We ran PBEsol on VNbCN in P3m1 (on the lattice of HfNbCN) and found that its room-temperature resistivity is 58.0 μΩ cm. We ran r²SCAN on fcc palladium (biaxial ε_∥ = -2%, (001) plane) and found that its room-temperature resistivity is 9.7 μΩ cm. In the lab, unstrained Pd (Fm-3m) shows a resistivity of 10.8 μΩ cm (bulk value). When body-centered cubic molybdenum ([001], [110] shear strain component = +1.5%) is calculated with r²SCAN, the room-temperature resistivity is 5.4 μΩ cm. As measured, unstrained Mo (Im-3m) has a resistivity of 5.2 μΩ cm (293 K). We ran PBEsol on Ti2InC MAX phase (10 GPa) and found that its room-temperature resistivity is 9.9 μΩ cm. In the lab, Ti2InC (P63/mmc) at ambient pressure shows a resistivity of 20 μΩ cm (polycrystal, 295 K). We ran PBEsol on NiAgCu2 in P4/mmm and found that its room-temperature resistivity is 3.2 μΩ cm. We ran PBEsol on HfRhCoAl in P4mm (using the TiRhCoAl cell parameters) and found that its room-temperature resistivity is 24.9 μΩ cm. We ran PBEsol on D022 tantalum trialuminide in I4/mmm (9 GPa) (remark: doubtful) and found that its room-temperature resistivity is 18.7 μΩ cm. Experimentally, TaAl3 (I4/mmm) at ambient pressure has a resistivity of 141.9 μΩ cm. We ran PBEsol on TaNbN in P3m1 and found that its room-temperature resistivity is 14.0 μΩ cm. When LuAuGe in P6_3mc is calculated with PBEsol (remark: doubtful), the room-temperature resistivity is 69.2 μΩ cm. Measurements on it find a resistivity of 90 μΩ cm (polycrystal, 300 K). When LuAl2 in Fd-3m (using the LaAl2 cell parameters) is calculated with PBEsol, the room-temperature resistivity is 32.0 μΩ cm. We ran PBEsol on delta-titanium(III) nitride (uniaxial strain ε = -1.2% along [110]) and found that its room-temperature resistivity is 13.8 μΩ cm. In experiments on unstrained TiN (Fm-3m), the resistivity is 25 μΩ cm (bulk). We ran r²SCAN on α-nickel sulphide in P6_3/mmc (10 GPa) and found that its room-temperature resistivity is 34.2 μΩ cm. When L11 PtCu in R-3m (uniaxial strain ε = +1.5% along [0001]) is calculated with PBEsol, the room-temperature resistivity is 3.3 μΩ cm. When B2 MgAg in Pm-3m is calculated with r²SCAN, the room-temperature resistivity is 3.8 μΩ cm. In the lab, it shows a resistivity of 4.873 μΩ cm. When VGeSi in I4mm is calculated with PBEsol, the room-temperature resistivity is 12.0 μΩ cm. When CsCl-type ScAl is calculated with r²SCAN, the room-temperature resistivity is 14.8 μΩ cm.